Relaxed structures from a DFT study of interstitial Au in MoTe2 (P63/mmc)

They can include metastable forms and reference structures, such as a clean host or a free molecule. Learned potentials proposed many of the starting structures, and made any amorphous part.

A periodic cell (AuMo18Te36, charge +1), relaxed in DD-RSH-CAM:
55
Lattice="10.6266 0 0 5.3133 9.2029 0 0 0 14.1809" pbc="T T T"
Au 3.518 2.026 0.438
Te 12.398 7.158 1.85
Te 1.571 0.91 1.875
Te 5.502 0.931 1.866
Te 8.853 1.034 1.859
Te 7.106 4.104 1.856
Te 10.617 4.1 1.852
Te 3.554 4.298 1.862
Te 8.858 7.149 1.851
Te 5.318 7.151 1.858
Mo 3.532 2.037 3.485
Mo 8.862 5.118 3.633
Mo 12.362 5.131 3.64
Mo 10.627 8.138 3.641
Mo 14.162 8.175 3.633
Mo 7.115 2.073 3.653
Mo 10.58 2.071 3.655
Mo 5.351 5.123 3.65
Mo 7.081 8.127 3.653
Te 1.808 1.044 5.343
Te 5.273 1.045 5.339
Te 3.541 4.044 5.338
Te 8.85 1.017 5.43
Te 7.108 4.106 5.43
Te 10.622 4.104 5.429
Te 5.305 7.154 5.429
Te 8.863 7.152 5.428
Te 12.402 7.159 5.428
Te 3.544 2.045 8.834
Te 10.605 2.047 8.761
Te 7.103 2.053 8.762
Te 5.331 5.124 8.761
Te 12.38 5.127 8.758
Te 7.075 8.159 8.76
Te 10.631 8.157 8.758
Te 14.165 8.176 8.849
Te 8.858 5.115 8.854
Mo 1.681 0.97 10.535
Mo 5.414 0.964 10.54
Mo 3.542 4.209 10.54
Mo 8.858 1.077 10.576
Mo 7.044 4.067 10.575
Mo 10.683 4.062 10.574
Mo 5.362 7.132 10.575
Mo 12.351 7.131 10.573
Mo 8.858 7.224 10.575
Te 3.541 2.044 12.083
Te 8.858 5.113 12.308
Te 14.164 8.175 12.31
Te 7.085 2.038 12.366
Te 10.627 2.033 12.365
Te 5.311 5.115 12.366
Te 12.397 5.119 12.371
Te 7.074 8.184 12.366
Te 10.634 8.176 12.371

A periodic cell (AuMo18Te36, net moment 1 μB), relaxed in DD-RSH-CAM:
55
Lattice="10.6266 0 0 5.3133 9.2029 0 0 0 14.1809" pbc="T T T"
Te 10.628 4.088 1.85
Te 8.848 7.167 1.85
Te 1.803 1.045 1.916
Te 5.319 1.043 1.862
Te 8.827 1.044 1.916
Te 3.558 4.092 1.863
Te 7.075 4.089 1.874
Te 5.313 7.133 1.915
Te 12.405 7.168 1.856
Mo 8.857 5.116 3.627
Mo 12.398 5.105 3.625
Mo 10.617 8.189 3.624
Mo 3.573 2.065 3.667
Mo 7.053 2.059 3.675
Mo 10.623 2.057 3.651
Mo 5.308 5.08 3.674
Mo 7.093 8.177 3.653
Mo 14.156 8.178 3.656
Te 1.782 1.034 5.417
Te 5.314 1.014 5.435
Te 8.854 1.032 5.423
Te 3.534 4.1 5.436
Te 7.1 4.103 5.435
Te 10.629 4.104 5.407
Te 5.317 7.156 5.422
Te 8.868 7.157 5.408
Te 12.383 7.154 5.401
Te 8.839 5.1 8.74
Te 12.405 5.103 8.738
Te 10.625 8.188 8.739
Te 3.557 2.049 8.774
Te 7.071 2.046 8.766
Te 10.622 2.047 8.752
Te 5.31 5.098 8.767
Te 7.085 8.171 8.751
Te 14.158 8.169 8.758
Mo 1.783 1.024 10.518
Mo 8.847 1.027 10.521
Mo 3.541 4.099 10.55
Mo 7.082 4.087 10.547
Mo 10.632 4.123 10.5
Mo 5.317 7.146 10.524
Mo 8.886 7.144 10.499
Mo 12.365 7.138 10.507
Mo 5.323 1.013 10.551
Te 3.534 2.035 12.318
Te 7.092 2.036 12.325
Te 10.627 2.07 12.259
Te 5.312 5.115 12.325
Te 8.864 5.113 12.3
Te 12.381 5.111 12.312
Te 7.112 8.159 12.259
Te 10.62 8.16 12.313
Te 14.136 8.158 12.257
Au 10.624 -0.001 14.177

A periodic cell (AuMo18Te36, charge -1), relaxed in DD-RSH-CAM:
55
Lattice="10.6266 0 0 5.3133 9.2029 0 0 0 14.1809" pbc="T T T"
Te 10.627 4.089 1.85
Te 5.322 1.047 1.868
Te 8.818 1.046 1.909
Te 1.815 1.051 1.905
Te 3.566 4.091 1.869
Te 7.069 4.086 1.889
Te 5.307 7.126 1.906
Te 8.846 7.165 1.85
Te 12.4 7.166 1.864
Mo 10.624 2.054 3.643
Mo 8.859 5.115 3.631
Mo 12.4 5.095 3.628
Mo 7.088 8.18 3.645
Mo 10.607 8.194 3.629
Mo 3.582 2.069 3.683
Mo 7.054 2.06 3.693
Mo 5.309 5.08 3.693
Mo 14.159 8.182 3.653
Te 1.779 1.033 5.414
Te 5.316 1.011 5.447
Te 8.862 1.031 5.425
Te 3.536 4.102 5.448
Te 7.102 4.105 5.446
Te 10.629 4.099 5.407
Te 5.32 7.164 5.424
Te 8.862 7.157 5.409
Te 12.38 7.152 5.397
Te 8.837 5.098 8.729
Te 12.403 5.101 8.725
Te 7.077 8.172 8.749
Te 10.623 8.192 8.727
Te 7.077 2.046 8.765
Te 10.62 2.039 8.75
Te 3.559 2.051 8.778
Te 5.311 5.104 8.768
Te 14.16 8.17 8.761
Mo 1.78 1.021 10.521
Mo 5.333 1.009 10.545
Mo 8.851 1.023 10.529
Mo 3.54 4.109 10.546
Mo 7.081 4.087 10.543
Mo 10.631 4.122 10.481
Mo 5.316 7.149 10.532
Mo 8.886 7.144 10.481
Mo 12.357 7.133 10.491
Te 3.54 2.037 12.31
Te 7.094 2.038 12.324
Te 10.633 2.077 12.268
Te 5.313 5.113 12.324
Te 8.87 5.117 12.285
Te 12.373 5.111 12.305
Te 7.122 8.157 12.266
Te 10.617 8.156 12.306
Te 14.123 8.151 12.267
Au 10.623 -0.001 14.177

A periodic cell (AuMo18Te36, charge +1), relaxed in DD-RSH-CAM with forces of up to 0.15 eV/Å left:
55
Lattice="10.6266 0 0 5.3133 9.2029 0 0 0 14.1809" pbc="T T T"
Au 14.175 8.165 0.43
Te 1.791 1.035 1.857
Te 5.302 1.034 1.854
Te 8.864 1.228 1.866
Te 3.545 4.081 1.853
Te 7.083 4.087 1.856
Te 10.631 4.087 1.856
Te 5.504 7.061 1.872
Te 12.207 7.053 1.871
Te 8.857 7.168 1.86
Mo 14.158 8.171 3.489
Mo 3.542 2.049 3.635
Mo 7.044 2.062 3.647
Mo 5.311 5.067 3.647
Mo 8.848 5.107 3.637
Mo 10.659 2.057 3.651
Mo 12.391 5.062 3.653
Mo 7.113 8.204 3.656
Mo 10.579 8.205 3.656
Te 8.856 0.976 5.343
Te 5.275 7.179 5.345
Te 12.438 7.181 5.346
Te 1.79 1.037 5.432
Te 5.304 1.034 5.433
Te 3.544 4.083 5.431
Te 7.09 4.089 5.434
Te 10.62 4.09 5.43
Te 8.855 7.152 5.433
Te 7.065 2.059 8.75
Te 5.316 5.089 8.75
Te 10.642 2.056 8.758
Te 8.853 5.11 8.849
Te 12.389 5.094 8.757
Te 7.103 8.188 8.756
Te 10.607 8.184 8.757
Te 14.169 8.181 8.833
Te 3.542 2.047 8.853
Mo 8.854 1.147 10.536
Mo 5.42 7.095 10.533
Mo 12.309 7.107 10.537
Mo 1.73 0.999 10.571
Mo 5.375 0.993 10.572
Mo 7.038 4.063 10.568
Mo 10.682 4.063 10.574
Mo 3.545 4.162 10.572
Mo 8.861 7.219 10.573
Te 14.17 8.18 12.076
Te 3.541 2.046 12.304
Te 8.85 5.108 12.305
Te 10.621 2.046 12.366
Te 7.082 2.053 12.373
Te 5.32 5.109 12.371
Te 12.388 5.115 12.368
Te 7.081 8.172 12.365
Te 10.625 8.171 12.368
